formula  space group  system  measured  functional  remark  result
Co2O2(SO4)·3H2O  C2/c  -  -  r2SCAN+rVV10  -  magnetic moment per atom 0.0 Bohr magnetons per atom
CdI2-type manganese diiodide  -  -  formation enthalpy = -242.7 kJ/mol, or -0.8385 eV/atom (298 K)  r²SCAN  -  E_f -0.8 eV/atom
ordered Cs₃Br₀.₅Cl₀.₅  Fm-3m  -  -  r2SCAN+rVV10  -  volumetric mass density 2.17 g/cm3; E_coh per atom 1.91 eV/atom; electronic DOS g(EF) 0.677 per eV per atom
CuPO₃  R32  -  -  PBE  -  volume per atom 37 Å³ per atom
tin tetrafluoride  I4₁22  -  -  PBE  -  computed Eg^dir 4.27 eV
Pb₂SnF₆  P2₁  -  -  PBEsol  -  magnetic moment per atom 0.0 Bohr magnetons per atom
KTlAg₂Se₂  P2₁/m  -  -  PBEsol  -  volume per atom 24 Å³ per atom
Rb₂LiScBr₆  Fm-3m  -  -  r²SCAN  -  volume per atom 31 Å³ per atom
cesium platinide  Pnma  -  -  PBE  -  volumetric mass density 6.07 g/cm3; E_coh per atom 2.36 eV/atom
barium silicofluoride  R-3m  -  -  r2SCAN0  -  magnetic moment per atom 0.0 Bohr magnetons per atom
Ti₅Ga₃  I4/mcm  -  Ti5Ga3 (P63/mcm): volume = 16.55 Å³/atom (diffraction)  PBE  -  volume per atom 16 Å³ per atom
BaAl2Te4  P4/nbm  -  -  HSE06  -  computed Eg^dir 2.33 eV
NiInCl₃  P6₃/mmc  -  -  r2SCAN+U+rVV10  -  computed Eg^dir 2.70 eV
UOS  P4/nmm  -  density = 9.644 g/cm³ (tetragonal)  r²SCAN  -  volumetric mass density 9.50 g/cm3; E_coh per atom 6.55 eV/atom; electronic DOS g(EF) 0.289 per eV per atom
Ba₂FeRuO₆  Fm-3m  -  -  r2SCAN+U  -  max. atomic moment 3.94 μB; volume magnetization μ0M 0.00 T; magnetic energy difference ΔE = E_other − EFM (lowest-energy other order) -60.4 meV per magnetic atom
LuCuS2  Pnma  -  -  PBE  -  computed Eg^dir 1.71 eV
Li₅Ni₂H₁₃  P3m1  -  -  r²SCAN  -  volume per atom 8 Å³ per atom
Sr₂SmNbO₆  P2₁/c  -  -  r²SCAN  4f moments left out  magnetic moment per atom 0.0 Bohr magnetons per atom
Sr7La2O10  R-3m  -  -  r²SCAN  -  volumetric mass density 5.33 g/cm3; energy above the lowest-energy combination of other phases 26 meV atom⁻¹; E_coh per atom 5.71 eV/atom
Eu₃SnI₈  R-3m  -  -  r2SCAN+rVV10  -  volumetric mass density 5.14 g/cm3; energy above the lowest-energy combination of other phases 10 meV atom⁻¹; E_coh per atom 3.37 eV/atom
HfMnP  Pnma  -  -  r2SCAN with spin-orbit coupling in second variation  -  r2SCAN orbital moment on the atom with the largest magnetic moment 0.049 μB
Ba2NH  R-3m  gap: HSE06, wavelength: 589, thickness: 500  -  r2SCAN+rVV10 with independent particles and HSE06's gap, where absorption reaches 1 per μm  by direct transitions alone, 0.31 eV above the indirect gap  E(α = 1 μm⁻¹) 2.24 eV
Li7Rh2Ga  Imma  -  -  r²SCAN  -  E_f -0.2 eV/atom
KRuS₂  C2/c  -  -  HSE06  -  computed band gap 0.0 eV
EuPb  P4/mmm  -  volume = 31.31 Å³/atom (diffraction)  r2SCAN+rVV10  -  volume per atom 30 Å³ per atom
AgFeF₄  Cmcm  -  -  r2SCAN+U  -  volume per atom 14 Å³ per atom
ZnAl₂Sb₂Te  Imm2  -  -  HSEsol  -  E_f -0.3 eV/atom
NaCu₃CrS₄  P-43m  -  -  r²SCAN  -  max. atomic moment 1.85 μB; volume magnetization μ0M 0.00 T; magnetic energy difference ΔE = E_other − EFM (lowest-energy other order) -1 meV per magnetic atom
lithium fluorosilicate  P2₁2₁2  -  Li2SiF6 (trigonal, P321): density = 2.914 g/cm³ (X-ray density)  PBE  -  volumetric mass density 2.78 g/cm3; energy above the lowest-energy combination of other phases -53 meV atom⁻¹; E_coh per atom 4.75 eV/atom
Ta₃Tc  Fm-3m  -  -  r2SCAN+rVV10  -  E_f -0.2 eV/atom
U₂IrGa₃  Pmma  -  -  PBE  -  max. atomic moment 1.84 μB; volume magnetization μ0M 0.43 T; Fermi-level spin polarization magnitude 43 %; magnetic energy difference ΔE = E_other − EFM (lowest-energy other order) 1 meV per magnetic atom
Cs2PbMnF6  Fm-3m  -  -  r2SCAN+U  -  max. atomic moment 4.26 μB; volume magnetization μ0M 0.00 T; magnetic energy difference ΔE = E_other − EFM (lowest-energy other order) -1 meV per magnetic atom